* H$_{5}$K$_{3}$Pt (space group P4/mbm, #127), Fe$_\text{Pt}$, site fraction 1/4: AM05 (remark: doubtful: it includes the strain energy of another functional's geometry) substitution energy 3.40 eV
* Cu$_{2}$HgS$_{4}$Si (space group Pmn2$_{1}$, #31), Fe$_\text{Cu}$, site fraction 1/8: DFT (r2SCAN) substitution energy 0.70 eV
* CuMg$_{3}$Y$_{2}$ (space group R$\bar{3}$m, #166), neutral V$_\text{Y}$, 24-site supercell, all Δμ = 0 relative to the elemental phases: r2SCAN+D3(BJ)+SOC formation energy 2.09 eV
* Y4Co2NiGa (space group Pmm2): DFT-PBEsol density 6.231 g/cm³, mean distance to the nearest neighbour 2.628 Å, lattice constant a 3.829 Å, lattice constant b 4.104 Å, lattice constant c 10.21 Å, mean distance from Co to its 2 nearest neighbours 2.426 Å
* K$_{2}$O$_{6}$RuSc (space group Fm$\bar{3}$m, #225), neutral V$_\text{O}$, 40-site supercell, all Δμ = 0 relative to the elemental phases: DFT (r2SCAN) (remark: doubtful) formation energy 1.64 eV
* TiCoGe (space group P63mc): DFT-PBEsol formation energy -0.64 eV/atom
* Ca$_{2}$Pd$_{3}$Si (space group R$\bar{3}$m, #166), Ge$_\text{Si}$, 25% Ge doping: DFT-PBEsol density of states within about 0.4 eV of the Fermi level 0.370 states/eV per atom
* FeLiO$_{6}$Sn$_{2}$ (space group R3, #146): SevenNet-0 (machine-learned potential) elastic constant C44 63.48 GPa, highest zone-centre vibration of the computed cell 642.1 cm⁻¹, Poisson's ratio (Hill average) 0.284, longitudinal speed of sound in a polycrystal 6.017 km/s, transverse speed of sound in a polycrystal 3.303 km/s, elastic Debye temperature 486.0 K
* SrCaZn2Cl8 (space group I-4): DFT-PBEsol static dielectric constant 9.4
* 1T-S$_{2}$Ti, Li$_\text{Ti}$, site fraction 1/9: PBEsol+DMFT largest lasting moment of a d shell in the paramagnet 0.010 μB, largest instantaneous moment of a d shell 1.417 μB
* Mg$_{3}$Sr$_{4}$ (space group Cmmm, #65), Cu$_\text{Mg}$, site fraction 1/12: r2SCAN+rVV10 density of states within about 0.4 eV of the Fermi level 0.977 states/eV per atom
* ordered GaTe$_{0.5}$Se$_{0.5}$ (space group P3m1, #156), isolated sheet, 2-layer slab: PBE0@PBE calculated band gap 2.33 eV; vs measured: GaTe0.5Se0.5 (alloy, monoclinic, C2/m): band gap 1.8 eV (nanostructure, photoluminescence)
* La4AgGa (space group P4/mcc): r2SCAN+D3(BJ)-ATM+SOC density of states within about 0.4 eV of the Fermi level 1.184 states/eV per atom
* PdNi4AlP (space group P4/mmm), Ga substituting for Al, 1 in 4: PBEsol+DMFT largest lasting moment of a d shell in the paramagnet 0.024 μB, largest instantaneous moment of a d shell 0.985 μB
* PbCdS2 (space group P1): DFT (r2SCAN) lattice constant a 4.035 Å, lattice constant b 6.999 Å, lattice constant c 10.70 Å
* ordered Cd$_{0.2}$Hg$_{0.8}$Se$_{0.4}$S$_{0.6}$ (space group C2, #5): PET-OMAD-S (machine-learned potential) shear modulus (Hill average) 14.20 GPa, Young's modulus (Hill average) 39.21 GPa, highest zone-centre vibration of the computed cell 271.1 cm⁻¹, energy of mixing from CdHg4Se5 and CdHg4S5 in the I-4 structure 4.056 meV/atom, Poisson's ratio (Hill average) 0.381, longitudinal speed of sound in a polycrystal 3.176 km/s
* Rh$_{3}$Sn (space group Pm$\bar{3}$m, #221), (111) surface plane, 4.5 Å slab: rev-vdW-DF2 density of states within about 0.2 eV of the Fermi level 1.301 states/eV per atom
* C$_{2}$CoNi$_{11}$Zn$_{4}$ (space group Fmmm, #69): optPBE-vdW (remark: doubtful: it includes the strain energy of another functional's geometry) formation energy -0.08 eV/atom
* Al$_{2}$InZr (space group I$\bar{4}$m2, #119), (100) surface plane, 8.0 Å slab: hybrid DFT (HSE06) calculated band gap 0.00 eV
* CsP$_{3}$Zn$_{4}$ (space group P4/mmm, #123): LC-ωPBE calculated widest gap near the Fermi level 5.164 eV, calculated gap between filled and empty levels 5.164 eV
* PdCuAsO (space group P4/nmm), (100) surface, 3.9 Å film: DFT (LDA) (remark: doubtful) density of states within about 0.2 eV of the Fermi level 0.545 states/eV per atom
* GeSbV, (100)-cut slab, film thickness ~7 Å, plane indexed on the ordered lattice, Ti replacing the outermost V atoms: DFT-PBEsol mean distance to the nearest neighbour 2.647 Å, height between the outermost atoms 5.583 Å, distance from a replaced site to the nearest atom of the rest of the film 2.568 Å
* CaIrMnO$_{4}$ (space group P2/m, #10): SevenNet-0 (machine-learned potential) (remark: doubtful: the cell and its end members may not have kept one structure) energy of mixing from Ca2IrO4 and Mn2IrO4 in the Cmmm structure -16.00 meV/atom
* zinc-blende BP (space group F$\bar{4}$3m, #216), Cr$_\text{B}$, site fraction 1/27: DFT (r2SCAN) net spin moment of the cell 3 μB, largest spin moment on one atom 2.439 μB
* Hf3Fe2In (space group P4/mmm), (101) surface, 11.7 Å film: r2SCAN+rVV10 work function 3.78 eV
* Ag$_{4}$AlMg$_{3}$ (space group I4/mmm, #139), Cd$_\text{Mg}$ (14-fold site), site fraction 1/15: mBEEF (remark: doubtful: it includes the strain energy of another functional's geometry) substitution energy 0.51 eV
* Al$_{5}$As$_{3}$InSb$_{3}$ (space group P3m1, #156), neutral Al$_\text{Sb}$ (site 1 of 3), 36-site supercell, all Δμ = 0 relative to the elemental phases: DFT-PBEsol formation energy 2.40 eV
* Pd$_{5}$Sn$_{7}$ (space group I4mm, #107), neutral O$_\text{i}$, supercell size: 36 atoms, chemical potential limit: Sn-rich: hybrid DFT (HSE06) (remark: doubtful: it includes the strain energy of another functional's geometry) formation energy -1.09 eV
* InGaSb2 (space group Pm), neutral Sb vacancy (site 2 of 6), 24-atom cell, from the pure elements: PET-OMat-S (machine-learned potential) formation energy 1.85 eV
* ordered W$_{0.5}$Mo$_{0.5}$S$_{2}$ (space group Cm, #8): HSE06+D3 calculated band gap 1.61 eV; vs measured: W0.5Mo0.5S2 (alloy, P63/mmc): band gap 1.4 eV (photoluminescence at ambient conditions)
* Cl$_{6}$K$_{3}$Sc (space group R$\bar{3}$, #148), neutral Sc$_\text{K}$ (site 1 of 2), 30 atoms/cell: DFT-PBEsol mean outward shift of the defect site's first shell of neighbours -0.438 Å, largest shift of a host atom 0.526 Å
* LiNaSe$_{2}$Zn (space group C2/m, #12), (110) surface plane, 7.6 Å slab: r2SCAN+D3(BJ)-ATM electron affinity 2.71 eV